Computed values

crystal & symmetry & system & experiment & functional & remark & result \\
\hline
K2PdS2 & Cmc21 & - & - & PET-OMAD-S (machine-learned potential) & - & average volume per atom 24.3 Å³ per atom \\
CuCoSnSe4 & Imma & on the lattice of CuCoSnS4 & - & PET-OMat-S (machine-learned potential) & - & compression modulus 144 GPa \\
PbHgMg4Se4Te2 & Cm & -3% biaxial strain in the (010) plane & - & DFT (LDA) & - & orientationally averaged effective hole mass (harmonic average) 1.310 mₑ \\
stillwellite-type CaBPO5 & - & - & - & HSE06+BSE & - & RI at 589 nm (incl. excitons) 1.683 \\
Ni2LaSiN & Cmcm & - & - & MACE-MPA-0 (machine-learned potential) & without LO-TO splitting & highest phonon wavenumber at q = 0 (without LO–TO splitting) 434 cm⁻¹ \\
NiPd6Co2 & Fmmm & +1.5% biaxial strain in the (001) plane & - & DFT (PBEsol) & - & average volume per atom 13.5 Å³ per atom \\
Cd2SrP2 & P-3m1 & - & band gap = 1.29 eV (a direct gap, at 298 K, by photoluminescence, on a powder) & WC & - & computed direct band gap 0.601 eV \\
Ga2AgMnTe4 & I-42m & - & - & DFT (PBEsol) & - & single-crystal elastic constant C13 37.06 GPa; single-crystal elastic constant C33 50.72 GPa; single-crystal elastic constant C44 20.69 GPa; highest spin magnetic moment among all atomic sites 3.908 μ_B; Poisson's ratio (Hill) 0.379; longitudinal sound velocity v_l (polycrystalline) 3.146 km/s \\
AgCO3 & R-3c & +3% biaxial strain in the (0001) plane & - & DFT (r2SCAN) & - & N(E) within ~0.2 eV of E_F 0.472 states/eV per atom; strain energy E_s 7.399 meV atom⁻¹; avg. in-plane stress (+ = tension) 3.667 GPa \\
IrFeTi2 & P4/mmm & - & - & mBEEF & - & enthalpy of formation -0.71 eV/atom \\
InAgSb & I4mm & - & - & rev-vdW-DF2 & - & computed energy band gap 0.00 eV \\
In7P5As2 & I-4m2 & - & - & B1WC & doubtful: the k-mesh, or the interpolation on it, may be too coarse & computed energy band gap 0.87 eV \\